AuCuSn intermetallic (Imm2) / PBEsol / mean atomic volume: 18.7 Å3/atom
HgZnTe2 (I-42d), at 4.5 GPa / r2SCAN / lowest q = 0 optical phonon frequency ν_opt (minus sign if imaginary): 16.94 1/cm
villiaumite (FNa), -1.5% (111) biaxial strain / PBEsol (remark: doubtful; without LO-TO splitting) / ω_max(Γ): 264 1/cm [expt.: unstrained FNa (Fm-3m): highest zone-centre phonon 250.5 cm⁻¹]
Hg5S2Te4Zn (P3m1) / PBEsol (remark: without LO-TO splitting) / ω_max(Γ): 261 1/cm
WTaNbAl9 intermetallic (Fmm2) / PBEsol / mean atomic volume: 15.3 Å3/atom
NiAgIn4 intermetallic (P4/mmm), at 6 GPa / PBEsol / average DOS within approximately ±0.2 eV of the Fermi level: 0.344 states/eV per atom
Hf4N (Cmmm) / r2SCAN+rVV10 / formation energy: -0.84 eV atom⁻¹
Sc3Pd2Mg intermetallic (P4/mmm), in the Sc3Pd2Zn lattice / r2SCAN / resistivity ρ at 300 K: 20.9 uOhm cm
AsBa2Cs2Sb (P4mm), at 2 GPa / r2SCAN+D4 (remark: doubtful) / average high-frequency dielectric constant: 6.325 / n∞ (orientational average): 2.515
calcium cadmium aluminum oxide CaCdAl8O14 (C2), -0.75% axial strain in the [010] direction / PBEsol / total energy per atom referenced to zero strain: 0.330 meV/atom / uniaxial stress σ (positive in tension): -1.144 GPa
NH4CdCl3-type I3PbRb / HSE06 / calculated energy gap: 3.11 eV
As3La6PSe2 (C2) / r2SCAN+SOC / mean atomic volume: 29.0 Å3/atom